DFT results

## niobium(IV) carbide (P-6m2), at the lattice parameters of MoC
vdW-DF-C09 results
calculated energy band gap: 0.00 eV
lab value: unstrained NbC (Fm-3m): band gap = 0 eV (a metal, no gap)